Calculated properties

| Formula | Space group | Case | Functional | Remark | Volume [Å³/atom] | experiment |
|---|---|---|---|---|---|---|
| LiTiPtGa | F-43m | - | PBEsol | - | 13.9 | - |
| Zn2GdSiGe | P4/mmm, no. 123 | - | PBEsol | - | 17.7 | - |
| RhBaO6Cl | P312, no. 149 | - | vdW-DF | - | 15.5 | - |
| RbKNaSb | P63mc | - | r2SCAN | - | 39.6 | - |
| AlGa2As3 | C222, no. 21 | - | PBEsol | - | 22.8 | - |
| Al2Ru | I4/mmm, no. 139 | uniaxially strained by +0.5% along [001] | MACE-MPA-0 (machine-learned potential) | - | 13.8 | - |
| Ga3Fe | P4_2/mnm, no. 136 | - | r2SCAN | - | 15.5 | volume = 16.07 Å³/atom (diffraction) |
| cubic spinel Fe2CoO4 | - | - | MACE-MPA-0 (machine-learned potential) | - | 11.4 | - |
| SnNiCo2 | P4/mmm, no. 123 | - | LDA | doubtful: it relaxed to a cell whose proportions differ from the given one's by over 8% | 12.0 | - |
| IrCaO3 | P6_322, no. 182 | P = 6 GPa | r2SCAN+SOC | - | 12.9 | IrCaO3 (Cmcm) at ambient pressure: volume = 11.34 Å³/atom (diffraction) |
| Bi2In | P6/mmm, no. 191 | - | PBEsol | - | 29.9 | - |
| MoTiS2Te2 | P-6m2, no. 187 | - | r2SCAN+rVV10 | - | 22.1 | - |
| Al4GaRhSc | P4/mmm, no. 123 | - | HSE06 | - | 16.8 | - |
| RuSi2 | Fm-3m, no. 225 | - | r2SCAN | - | 14.9 | - |
| InCoLa3S7 | P6_3, no. 173 | alternating spin-up and spin-down (0001) planes | PBEsol | - | 22.2 | InCoLa3S7 (P63): volume = 23.24 Å³/atom (173 K, diffraction) |
| Al4Ru5W | P4/mmm, no. 123 | - | r2SCAN | - | 13.6 | - |